{"formula": "ScCoC2", "sg": "Amm2", "xc": "PBEsol", "phonon-limited resistivity at 300 K [μΩ cm]": 30}
{"formula": "ZnCuIr4Sn4", "sg": "C2/m", "xc": "SevenNet-l3i5 (machine-learned potential)", "energy of formation [eV/atom]": -0.2}
{"formula": "GeZr₃C₃Sn", "sg": "#25", "xc": "r²SCAN+rVV10", "remark": "without LO-TO splitting", "top optical phonon [cm-1]": 664}
{"formula": "W₂RuPt", "sg": "#123", "xc": "PBEsol", "lowest optical phonon at the zone centre (negative if imaginary) [cm⁻¹]": 120.7, "resistivity from phonons at 300 K (in the basal plane) [μΩ cm]": 11.11, "resistivity from phonons at 300 K (along c) [μΩ cm]": 12.00, "electron-phonon coupling constant λ": 0.429, "electrons' mean free path at 300 K [nm]": 9.232}
{"formula": "SnCoGe", "sg": "F-43m", "xc": "PET-OMat-S (machine-learned potential)", "energy of formation [eV/atom]": 0.0}
{"formula": "manganese aluminium boride MAB phase", "case": "biaxial ε_∥ = +3%, (001) plane", "xc": "PBEsol", "volume [Å³/atom]": 9, "lab value": "unstrained Mn2AlB2 (Cmmm): volume 9.35 Å³/atom (diffraction)"}
{"formula": "ScZn₂BiO₆", "sg": "#146", "xc": "SevenNet-0 (machine-learned potential)", "energy of formation [eV/atom]": -1.7}
{"formula": "Ca2Cu2PAs", "sg": "P-6m2", "case": "+1.6% uniaxial strain along [1-100]", "xc": "MACE-MPA-0 (machine-learned potential)", "energy relative to the unstrained cell [meV/atom]": 1.931, "uniaxial stress, positive in tension [GPa]": 1.975}
{"formula": "AlGaTe₂", "sg": "#8", "xc": "HSE06+D3(BJ)", "volume [Å³/atom]": 29}
{"formula": "CdHg₂Mn₂O₅", "sg": "#160", "xc": "SCAN+rVV10", "net moment [μB/atom]": 1.0}
{"formula": "MgAl₂GeN₄", "sg": "#121", "xc": "MGGAC", "remark": "doubtful", "hole mass (harmonic mean over directions) [m_e]": 0.771}
{"formula": "Sn₂ZnN", "sg": "#194", "xc": "PBEsol", "remark": "doubtful", "density of states within about 0.2 eV of the Fermi level [states/eV per atom]": 0.382}
{"formula": "Ga2AlN3", "sg": "I-4m2", "case": "+0.8% uniaxial strain along [110]", "xc": "PET-OMAD-S (machine-learned potential)", "energy relative to the unstrained cell [meV/atom]": 0.401, "uniaxial stress, positive in tension [GPa]": 1.421}
{"formula": "PtCu", "sg": "#129", "xc": "optB88-vdW", "energy of formation [eV/atom]": -0.1}
{"formula": "Ti₃Al₃Si₂C₄", "sg": "#164", "xc": "PBEsol", "volume [Å³/atom]": 12}
{"formula": "YPtAu₂", "sg": "#123", "xc": "LAK", "calculated band gap [eV]": 0.0}
{"formula": "NbWSeTe₃", "sg": "#156", "xc": "rVV10", "remark": "without LO-TO splitting", "top optical phonon [cm-1]": 262}
{"formula": "Mg₃CdSe₄", "sg": "#65", "xc": "r2SCAN", "remark": "without LO-TO splitting", "top optical phonon [cm-1]": 303}
{"formula": "Y₃AlN", "sg": "#221", "case": "biaxial ε_∥ = -1.6%, (111) plane", "xc": "PBEsol", "density of states within about 0.2 eV of the Fermi level [states/eV per atom]": 0.370, "Drude plasma energy (mean over directions) [eV]": 3.280, "Drude plasma energy (in the basal plane) [eV]": 3.287, "Drude plasma energy (along c) [eV]": 3.264, "resistivity times mean free path, ρλ (mean over directions) [10⁻¹⁶ Ω m²]": 21.86, "resistivity times mean free path, ρλ (in the basal plane) [10⁻¹⁶ Ω m²]": 21.87}
{"formula": "TaPtCuZn", "sg": "#216", "xc": "GAM", "remark": "without LO-TO splitting", "top optical phonon [cm-1]": 195}
{"formula": "aurous chloride (AuCl)", "sg": "#141", "case": "biaxial ε_∥ = -1.5%, (001) plane", "xc": "PBEsol", "energy relative to the unstrained cell [meV/atom]": 1.021, "mean in-plane stress, positive in tension [GPa]": -0.375}
{"formula": "Ti3NbC2", "sg": "R-3m", "xc": "HSE06", "energy of formation [eV/atom]": -0.7}
{"formula": "SrNiCuZn", "sg": "R3m", "xc": "HSE06", "density of states within about 0.2 eV of the Fermi level [states/eV per atom]": 0.403, "mean Fermi velocity [10⁵ m/s]": 6.616}
{"formula": "Zr6WPt", "sg": "I4/mmm", "case": "-2.4% uniaxial strain along [110], other dimensions held", "xc": "GAM", "density of states within about 0.2 eV of the Fermi level [states/eV per atom]": 1.234, "energy relative to the unstrained cell [meV/atom]": 8.271, "uniaxial stress, positive in tension [GPa]": -4.929}